Computed values

SiGe7 [P3m1] by PET-MAD-S 1.6 (machine-learned potential) => volume per atom 22.6 Å^3/atom
3R-AgCrO2 by SevenNet-l3i5 (machine-learned potential) (remark: without LO-TO splitting) => maximum zone-center phonon frequency (no LO-TO splitting) 571 1/cm
Ti2NbN3 (titanium niobium nitride) [Pmmm, #47], +0.75% shear strain between [001] and [010] by r²SCAN => avg. NN distance r_NN 2.137 Å, minimum distance from N to its nearest neighbors 2.098 Å, largest N–ligand distance in the first coordination shell 2.177 Å
LiSc2Ga2 intermetallic [P4/mbm, #127], +2.4% biaxial strain in the (100) plane, other dimensions held by r²SCAN => strain energy 10.59 meV/atom, ⟨σ_∥⟩ (tension positive) 3.504 GPa
SrCaTi2O6 (strontium calcium titanium oxide) [P4/mmm, #123] by TPSS (remark: doubtful: it includes the strain energy of another functional's geometry) => E_f -3.20 eV atom⁻¹
YGeSbTe4 [I-4m2] by GGA-PBEsol => volume per atom 31.2 Å^3/atom
NiS (nickel sulfide) [Fm-3m, #225] by GGA-PBEsol => computed band gap 0.00 eV [measured: NiS (hexagonal NiAs-type, low-temperature phase, P63/mmc): band gap 0.15 eV (single crystal, optical reflectivity)]
K2TaCl6 [Fm-3m] by r²SCAN => computed band gap 0.00 eV
AuAg2Sn intermetallic [P-6m2, #187] by MACE-MPA-0 (machine-learned potential) => K_0 66 GPa
TiMoN2 (titanium molybdenum nitride) [P-3m1, #164] by r²SCAN (remark: without LO-TO splitting) => maximum zone-center phonon frequency (no LO-TO splitting) 593 1/cm
CdZnTe2 (cadmium zinc telluride) [P3m1, #156], +1.6% uniaxial strain along [1-100], other dimensions held by GGA-PBEsol => effective mass of electrons 0.07 m_0
Cu3IBr2 [P-3m1, #164] by GFN1-xTB (tight binding) => computed minimum vertical band gap 1.396 eV
SrAl2Si2 (strontium aluminum silicide) [P-3m1, #164], -1% uniaxial strain along [0001] by GGA-PBEsol => average DOS within approximately ±0.2 eV of the Fermi level 0.157 states/eV per atom, strain energy 0.637 meV/atom, uniaxial stress (tension positive) -0.930 GPa
Ti5RhAl10 [P4mm] by TPSS => computed band gap 0.00 eV
TaSnS4 [P-6m2] by r²SCAN+rVV10 => average DOS within approximately ±0.2 eV of the Fermi level 0.472 states/eV per atom
ScInN2 [P4/mmm], -0.5% uniaxial strain along [001] by r²SCAN => computed minimum vertical band gap 1.335 eV
SnGeS4 [P-3m1] by PET-OMat-S (machine-learned potential) (remark: doubtful: it includes the strain energy of another functional's geometry) => E_f -0.25 eV atom⁻¹
GeSi2N4 [Cc, #9], -2.25% biaxial strain in the (001) plane by PBE+D3(BJ) => computed minimum vertical band gap 3.699 eV
HfTa [C2/m] by GGA-PBEsol => mean first-shell distance ⟨R⟩ for the Ta site 3.014 Å
Pb2ZrTiO6 (lead zirconium titanium oxide) [Pmm2, #25], +0.5% biaxial strain in the (010) plane by SevenNet-0 (machine-learned potential) => strain energy 0.295 meV/atom, ⟨σ_∥⟩ (tension positive) 0.642 GPa
MgTiO3 (magnesium titanium oxide) [C2/c, #15] by optB88-vdW (remark: doubtful) => effective mass of electrons 4.41 m_0
SrAl2PbO6 (strontium aluminum lead oxide) [P4/mmm, #123] by SevenNet-l3i5 (machine-learned potential) => E_f -2.21 eV atom⁻¹
MgTlH3 (magnesium thallium hydride) [Pm-3m, #221], +3% biaxial strain in the (110) plane, other dimensions held by GGA-PBE (remark: without LO-TO splitting) => maximum zone-center phonon frequency (no LO-TO splitting) 1040 1/cm
InGaZnO4 [R3m] by GGA-PBEsol => lattice parameter along the a axis 3.318 Å, length of lattice vector c 25.80 Å, mass density 6.359 g/cc, avg. NN distance r_NN 1.985 Å, minimum distance from Zn to its nearest neighbors 1.971 Å, largest Zn–ligand distance in the first coordination shell 1.996 Å [measured: InGaZnO4 (amorphous): density 5.9 g/cm³ (film, X-ray reflectivity)]
rock-salt ZrO [Fm-3m] by revPBE (remark: doubtful) => mean Fermi velocity ⟨v_F⟩ 6.498 10⁵ m/s
HfSn3O8 (hafnium tin oxide) [P-4m2, #115] by PBE0@PBE => computed minimum vertical band gap 3.697 eV
Mg4GeSiO8 [P3m1, #156] by GGA-PBE => lattice parameter along the a axis 6.037 Å, length of lattice vector c 4.906 Å, mass density 3.495 g/cc, avg. NN distance r_NN 1.822 Å
CdHgZnS3 (cadmium mercury zinc sulfide) [P3m1, #156] by GGA-PBE => reciprocal of the direction-averaged inverse hole effective mass 0.195 m_0, isotropic shear modulus μ (Hill approximation) 19.53 GPa, E_VRH 52.51 GPa, elastic tensor component C11 84.10 GPa, elastic tensor component C12 41.21 GPa
NbPtS4 [C2/m], at 1 GPa by LDA => average DOS within approximately ±0.2 eV of the Fermi level 0.619 states/eV per atom
MgZnW2O8 [P2] by PET-OMat-S (machine-learned potential) => volume per atom 11.5 Å^3/atom
HAlO2, sheet, +1.2% uniaxial strain in its plane, at right angles to a shortest lattice vector by GGA-PBEsol => ionization energy 5.76 eV
Al4Te2SeS [P3m1, #156], -1.6% biaxial strain in the (0001) plane by PBE+D3(BJ) => strain energy 4.451 meV/atom, ⟨σ_∥⟩ (tension positive) -1.683 GPa